Computed values

LDA run on Ge4SSeTe2 (C2/m) finished: volume = 22.5 Å³ per atom
PBEsol run on Hg4P4PbSi (Amm2, orthorhombic), at 4 gigapascals finished: volume = 19.3 Å³ per atom
PET-OMat-S (machine-learned potential) run on SnGe (P3m1), +1.2% biaxial strain in the (0001) plane finished: volume = 30.8 Å³ per atom
PBE+D3(BJ) run on Ga8SSe7 (P3m1, trigonal), biaxially strained by -2.4% in the (0001) plane finished: volume = 23.2 Å³ per atom
PBEsol run on CoCu3Fe2Pt2 (Pmm2, orthorhombic) finished: volume = 12.3 Å³ per atom
PBE run on CdMgSSe (P3m1, trigonal) finished: volume = 26.2 Å³ per atom
PBEsol run on BaLu2Zr (P-6m2, hexagonal) finished: volume = 30.2 Å³ per atom
PET-MAD-S 1.6 (machine-learned potential) run on Ru3W2 (I4/mmm, tetragonal) finished: volume = 14.6 Å³ per atom
bond-order (force field) run on wurtzite CdTe (P6_3mc, hexagonal), biaxially strained by +1% in the (11-20) plane finished: volume = 34.5 Å³ per atom [expt.: unstrained CdTe (F-43m): volume 34.01 Å³/atom (diffraction)]
PBEsol run on Cd2Se3Zn (P3m1, trigonal) finished: volume = 26.2 Å³ per atom
PBE run on As2MnNa2Zn (P-4m2, tetragonal) finished: volume = 20.6 Å³ per atom
PET-OMAD-S (machine-learned potential) run on Ru2W (Fd-3m, cubic) finished: volume = 14.5 Å³ per atom